| Compound | Space group | Functional | Atomic volume [Å^3/atom] | measured |
|---|---|---|---|---|
| CoV(BO3)2 | R-3, #148 | r²SCAN | 9 | - |
| CaY2HfTe6 | P-31m, #162 | r2SCAN+rVV10 | 33 | - |
| InAlP2 | F-43m | r2SCAN+rVV10 | 23 | - |
| Ca20Si8O33(CO3)3 | P1, #1 | r²SCAN | 13 | - |
| Be2InTaN4 | I-42m, #121 | r2SCAN+rVV10 | 11 | - |
| ZrTaC2 | Fd-3m, #227 | r²SCAN | 12 | - |
| MgZrInB3 | R-3m, #166 | r²SCAN | 13 | - |
| magnesium aluminate spinel | Fd-3m, #227 | r2SCAN+rVV10 | 9 | volume = 9.45 Å³/atom (diffraction) |